compound  symmetry  system  method  remark  result  measured
BaLi2Te2  No. 139  -  PBEsol+D3(BJ)  doubtful  electron effective mass m* 0.32 mₑ  -
Al4Cu3Ru  No. 123  -  LDA  doubtful: it includes the strain energy of another functional's geometry  ΔHf -0.36 eV atom⁻¹  -
LiNiBa2  No. 160  -  r2SCAN  -  cell volume per atom 37.3 Å^3/atom  -
NbAg3S3Se  No. 160  at the lattice parameters of Ag3VS3Se  rMS-RPBEl  -  calculated band-gap energy 1.72 eV  -
AgLi4I5  No. 160  -  LDA  -  direction-averaged hole mass mh (harmonic mean) 0.616 mₑ  -
YHfRu2  P4/mmm  -  MACE-MPA-0 (machine-learned potential)  -  ω_max(Γ) of the simulation cell 187.0 1/cm  -
ordered In0.5Ga0.5Se0.5S0.5  No. 6  -  PBEsol  -  ΔHf -0.44 eV atom⁻¹  -
In4AuNi3  No. 229  -  PBEsol+DMFT  -  largest paramagnetic-state d-shell local moment at long times 0.043 Bohr magnetons; largest instantaneous d-shell moment m_inst 0.931 Bohr magnetons; quasiparticle mass enhancement 1.217  -
P  No. 166  -  DD-r²SCANH  -  calculated band-gap energy 4.56 eV  P (black phosphorus (orthorhombic), Cmce): band gap = 0.33 eV (4.4 K, scanning tunneling spectroscopy)
KFrF2  No. 166  (0001) biaxial strain, ε = -1.2%  r²SCAN+SOC  -  cell volume per atom 23.4 Å^3/atom  -
Au2Pt3  No. 166  shear strain of +3% between the [11-20] and [0001] directions  EAM (force field)  -  energy relative to the unstrained structure 1.989 meV atom⁻¹; shear stress 1.204 GPa  -
KAlSe2O8  C2/m  -  r2SCAN  -  calculated band-gap energy 4.27 eV  -